formula & symmetry & system & functional & remark & result & expt. \\
\hline
tetragonal Nb-Au compound NbAu$_{3}$ & P4/mmm & - & DFT (PBEsol) & without LO-TO splitting & highest Γ-point phonon frequency 205 cm⁻¹ & - \\
CrAs2 & C2/m & +1.5% uniaxial strain along [001] & DFT (r2SCAN) & - & distance from chromium to the furthest atom in its first coordination sphere 2.881 Å; mean ε$_{trans}$ -0.326 % & - \\
rhombohedral Cu-Sn compound Cu$_{5}$Sn & R32 & same cell size and shape as Cu$_{5}$Ge & DFT (PBEsol) & - & N(E) within ~0.2 eV of E$_{F}$ 0.262 states/eV per atom; isotropically averaged Drude plasma energy 6.985 eV; in-plane Drude plasma frequency 7.090 eV; intraband plasma frequency ω$_{p}$ (E ∥ c) 6.771 eV; ρ$_{0λ}$ averaged over transport directions 9.557 10⁻¹⁶ Ω m²; ρλ perpendicular to the c-axis 8.912 10⁻¹⁶ Ω m² & - \\
tetragonal gold gallium telluride AuGaTe$_{2}$ & I$\bar{4}$2d & same cell size and shape as AuInTe$_{2}$ & SOGGA & - & lowest optical-branch frequency at the BZ center (negative for an imaginary mode) 29.43 cm⁻¹ & - \\
orthorhombic Sc-Zn-Ga-Al compound ScZnGaAl & Pmmm & - & DFT-LDA & without LO-TO splitting & highest Γ-point phonon frequency 330 cm⁻¹ & - \\
orthorhombic iron nickel silicide Fe$_{2}$NiSi & Imm2 & - & rev-vdW-DF2 & - & net spin moment 1.13 μ_B/atom & Fe2NiSi (inverse Heusler, Hg2CuTi type, F-43m): saturation moment per atom 1.025 μB (SQUID magnetometry) \\
monoclinic CdPSeS$_{2}$ & C2/m & - & PET-OMat-S+D3(BJ) (machine-learned potential) & without LO-TO splitting & highest Γ-point phonon frequency 544 cm⁻¹ & - \\
TiWS2Se2 & Cm & - & GFN1-xTB (tight binding) & doubtful: it relaxed to a cell whose proportions differ from the given one's by over 8% & lowest optical-branch frequency at the BZ center (negative for an imaginary mode) 95.01 cm⁻¹ & - \\
tetragonal LaCuOTe (lanthanum copper oxytelluride) & P4/nmm & same cell size and shape as AcCuOTe & vdW-DF2 & doubtful: the cell isn't fully relaxed & lowest optical-branch frequency at the BZ center (negative for an imaginary mode) -49.00 cm⁻¹ & - \\
cubic Hf-Pd-Ag-Sn compound HfPdAgSn & F$\bar{4}$3m & - & hybrid DFT (HSE06) & - & volume per atom 18.4 A^3/atom & - \\
trigonal cadmium mercury telluride CdHgTe$_{2}$ & P3m1 & - & DFT (PBEsol) & - & volume per atom 34.4 A^3/atom & - \\
rhombohedral Cs-Rb-Na-Bi compound CsRb$_{2}$Na$_{3}$Bi$_{2}$ & R$\bar{3}$m & - & hybrid DFT (HSE06) & - & calculated band-gap energy 0.50 eV & - \\
Li3NbTe4 & P-43m & - & PBEsol+DMFT & - & calculated band-gap energy 1.54 eV & - \\
monoclinic Cu$_{2}$Ga$_{2}$STe$_{3}$ & C2 & biaxial ε$_{∥}$ = +2%, (001) plane & DSH+SOC & - & calculated lowest direct bandgap 1.453 eV & - \\
B2 TiCo & Pm-3m & - & DFT (PBEsol) & - & N(E) within ~0.4 eV of E$_{F}$ 1.138 states/eV per atom; spin polarisation near the Fermi level 12.67 %; maximum spin magnetic moment on a single atom 0.786 μ_B & - \\
cubic Li-Y-Cu compound LiYCu$_{4}$ & F$\bar{4}$3m & - & MACE-MPA-0 (machine-learned potential) & - & incompressibility 73 GPa & - \\
SrOs2O6 & P-31m & +1.5% biaxial strain in the (0001) plane, other dimensions held & DFT (r2SCAN) & without LO-TO splitting & highest Γ-point phonon frequency 668 cm⁻¹ & - \\
tetragonal SrAl$_{2}$S$_{4}$ (strontium thioaluminate) & I422 & - & DFT (PBEsol) & doubtful & hole effective mass m$_{h}$* harmonically averaged over directions 1.332 mₑ & - \\
orthorhombic Hg$_{4}$SSe$_{2}$Te & Pmm2 & same cell size and shape as Cd$_{4}$SSe$_{2}$Te & r²SCAN0 & - & calculated band-gap energy 0.69 eV & - \\
monoclinic RuAsSe & P2$_{1}$/c & - & PBE0 & - & calculated lowest direct bandgap 2.252 eV & - \\
BaPt2Cu3 & P6/mmm & - & DFT (PBEsol) & - & volume per atom 17.3 A^3/atom & - \\
monoclinic copper iridium sulfide CuIrS$_{2}$ & P2$_{1}$/m & - & N12 & doubtful & volume per atom 18.0 A^3/atom & - \\
AgCuTlInTe4 & I-4 & - & BEEF-vdW & - & incompressibility 33 GPa & - \\
In3Al2P4Sb & R3m & - & DFT (r2SCAN) & - & N(E) within ~0.2 eV of E$_{F}$ 0.036 states/eV per atom & - \\